When an ultrathin sheet of titanium selenide (TiSe2) (bilayer, 0° twist, Se atop Ti) is calculated with PBE+D3(BJ), the vacuum work function is 5.33 eV.
We ran DFT (LDA) on an ultrathin sheet of molybdenum selenide (MoSe2) (bilayer, 0° twist, Se atop Mo) (remark: doubtful) and found that its ionisation energy is 5.32 eV.
We ran DFT-r2SCAN on Ag2CuIn intermetallic (No. 25) and found that its calculated energy band gap is 0.00 eV.
When ordered Mg0.5Zn0.5SnSe2 (No. 6) ((2+2) SL) is calculated with DFT-PBEsol, the electron effective mass m* is 0.29 m_0.
We ran DFT (LDA) on SrEuTl4 intermetallic (No. 187) ((1+1) SL) and found that its magnetic moment is 1.17 μB per atom.
We ran HSE06@PBE on an ultrathin sheet of WSeTe (bilayer, 0° twist, Te at the hollow site) (remark: doubtful) and found that its ionisation energy is 5.42 eV.
When an ultrathin sheet of tungsten sulfide (WS2) (2L, parallel orientation, S eclipsing S) is calculated with DFT-HSE06, the ionisation energy is 5.94 eV.
When TiTaWVC2 (Pm) (2 + 2 superlattice) is calculated with PET-MAD-S 1.6 (machine-learned potential), the mean atomic volume is 12.4 A^3/atom.
We ran PBE+D3(BJ) on an ultrathin sheet of tin sulfide (SnS2) (2L, θ = 0°, S aligned over a deeper S atom) and found that its ionisation energy is 6.73 eV.
When ordered K2AgAs0.5P0.5 (No. 12) ((2+2) SL) is calculated with PET-OMAD-S (machine-learned potential), the mean atomic volume is 28.1 A^3/atom.
We ran DFT-PBE on ordered Al0.5Ga0.5N (No. 26) ((1+1) SL) and found that its mean atomic volume is 11.2 A^3/atom.
We ran PET-OMAD-S (machine-learned potential) on Ti (Fm-3m) and found that its mean atomic volume is 16.7 A^3/atom. When Ti (P63/mmc) is measured, the volume is 17.64 Å³/atom (diffraction).